When tetragonal ZnHgTe2 (#115) is calculated with PBEsol+D3(BJ)-ATM, the average volume per atom is 30 Å³/atom. We ran PET-OMAD-S (machine-learned potential) on tetragonal zinc diphosphide (ZnP2) (#98) and found that its average volume per atom is 18 Å³/atom. In the lab, ZnP2 (P43212) shows a volume of 19.82 Å³/atom (diffraction). When monoclinic MnFe2Co2Ni7 (#10) is calculated with PBEsol, the average volume per atom is 11 Å³/atom. We ran PBEsol on orthorhombic iron diarsenide (FeAs2) (#58) and found that its average volume per atom is 15 Å³/atom. Experimentally, FeAs2 (Pnnm) has a volume of 15.24 Å³/atom (diffraction). When rhombohedral barium titanate is calculated with PBEsol, the average volume per atom is 13 Å³/atom. Experimentally, it has a volume of 12.84 Å³/atom (diffraction). When rhombohedral In4Ga4As4Bi3Sb (#160) is calculated with r2SCAN+D3(BJ)-ATM, the average volume per atom is 29 Å³/atom. We ran PET-OMAD-S+D3(BJ) (machine-learned potential) on monoclinic Ga3Te2Se (#12) and found that its average volume per atom is 26 Å³/atom. We ran MACE-MPA-0 (machine-learned potential) on tetragonal TaWMo (#107) and found that its average volume per atom is 17 Å³/atom. When tetragonal AlCu (#123) is calculated with EAM (force field) (remark: doubtful: it relaxed to a cell whose proportions differ from the given one's by over 8%), the average volume per atom is 13 Å³/atom. In the lab, AlCu (C2/m) shows a volume of 14.03 Å³/atom (diffraction). We ran PBE on Ni2B (I4/mcm) and found that its average volume per atom is 9 Å³/atom. As measured, it has a volume of 8.82 Å³/atom (diffraction). When trigonal Ir2AlSi2 (#164) is calculated with PET-OMat-S (machine-learned potential), the average volume per atom is 15 Å³/atom. We ran vdW-DF-cx on monoclinic selenium (Se) (#5) (remark: doubtful: it relaxed to a cell whose proportions differ from the given one's by over 8%) and found that its average volume per atom is 25 Å³/atom. In experiments on Se (P21/c), the volume is 29.25 Å³/atom (150 K, diffraction). When Be4SeS3 (P-43m) is calculated with PET-OMAD-S (machine-learned potential), the average volume per atom is 15 Å³/atom. We ran PBE on orthorhombic Pd2Pt4Ge3 (#38) and found that its average volume per atom is 16 Å³/atom. We ran PBE on ScInN2 (R-3m) and found that its average volume per atom is 12 Å³/atom. We ran vdW-DF2 on tetragonal BaPbCaWO6 (#82) and found that its average volume per atom is 16 Å³/atom. When monoclinic RbFeS2 (#15) is calculated with PET-OMat-S (machine-learned potential), the average volume per atom is 27 Å³/atom. When Lu2MgS4 (Fd-3m) is calculated with PBE+D3(BJ), the average volume per atom is 23 Å³/atom. Experiment gives it a volume of 23.44 Å³/atom (diffraction). When tetragonal TiNbN2 (#141) is calculated with PBEsol, the average volume per atom is 10 Å³/atom. When monoclinic BaSr3O2I4 (#8) is calculated with PBE, the average volume per atom is 34 Å³/atom. We ran PBEsol on monoclinic GeHfSiN4 (#11) and found that its average volume per atom is 13 Å³/atom. When trigonal Ta4NbVC2N4 (#156) is calculated with PBE, the average volume per atom is 11 Å³/atom. When AlTaO4 (Pbcn) is calculated with MACE-MPA-0+D3(BJ) (machine-learned potential), the average volume per atom is 10 Å³/atom. Measurements on AlTaO4 (Pbcn) find a volume of 10.06 Å³/atom (diffraction). We ran LDA on cubic Na4TaNb3O12 (#229) and found that its average volume per atom is 12 Å³/atom.